Formula  Symmetry  System  Method  Mean atomic volume [Å^3/atom]  measured
Al3NAs2  I-4m2  -  PET-OMAD-S (machine-learned potential)  17.7  -
AlN  -  -1% biaxial strain in the (0001) plane  PBE+D4  10.2  unstrained AlN (P63mc): volume 10.43 Å³/atom (diffraction)
Ru2Pt  P-3m1  -  r²SCAN  14.1  -
ZrNb3C4  Pm-3m  -  LDA  11.1  -